Simulation summary

Li2MgZrO4 (space group I-4m2); PET-MAD-S 1.6 (machine-learned potential) (remark: without LO-TO splitting); highest-frequency Γ mode without LO–TO splitting: 545 cm-1
ScHf₂TaO₈ (space group I4̄), (001) plane strained biaxially by +1%; PBEsol (remark: without LO-TO splitting); highest-frequency Γ mode without LO–TO splitting: 783 cm-1
InCu₇O₄ (space group C2/m); PBEsol (remark: without LO-TO splitting); highest-frequency Γ mode without LO–TO splitting: 655 cm-1
WC-type MoP, (0001) plane strained biaxially by +2.4%; PET-OMat-S (machine-learned potential) (remark: without LO-TO splitting); highest-frequency Γ mode without LO–TO splitting: 388 cm-1 [measured: unstrained MoP (P-6m2): highest zone-centre phonon = 409 cm⁻¹ (single crystal, Raman at room temperature)]
YSc3Sb4 (space group R-3m); PET-OMAD-S (machine-learned potential) (remark: without LO-TO splitting); highest-frequency Γ mode without LO–TO splitting: 231 cm-1
α-quartz GeO₂, (0001) plane strained biaxially by -1.2%; PBE (remark: without LO-TO splitting); highest-frequency Γ mode without LO–TO splitting: 881 cm-1 [measured: unstrained GeO2 (P3121): highest zone-centre phonon = 960 cm⁻¹ (Raman)]
Si (space group Ia3̄), (001) in-plane biaxial strain of +3%, no out-of-plane cell relaxation; EDIP (force field) (remark: without LO-TO splitting); highest-frequency Γ mode without LO–TO splitting: 577 cm-1 [measured: unstrained Si (diamond cubic, Fd-3m): highest zone-centre phonon = 520 cm⁻¹ (single crystal, micro-Raman)]
cubic perovskite PbHfO₃; SevenNet-0 (machine-learned potential) (remark: without LO-TO splitting); highest-frequency Γ mode without LO–TO splitting: 538 cm-1
CdCl2-type NiCl2 (space group R-3m), -2% biaxial strain in the (0001) plane; PET-OMat-S+D3(BJ) (machine-learned potential) (remark: without LO-TO splitting); highest-frequency Γ mode without LO–TO splitting: 274 cm-1
Cd₂SSe (space group P3m1); PET-OMAD-S (machine-learned potential) (remark: without LO-TO splitting); highest-frequency Γ mode without LO–TO splitting: 260 cm-1
WC-type NbN (space group P-6m2); rev-vdW-DF2 (remark: without LO-TO splitting); highest-frequency Γ mode without LO–TO splitting: 537 cm-1
MnCoIn (space group F4̄3m); MACE-MPA-0 (machine-learned potential) (remark: without LO-TO splitting); highest-frequency Γ mode without LO–TO splitting: 220 cm-1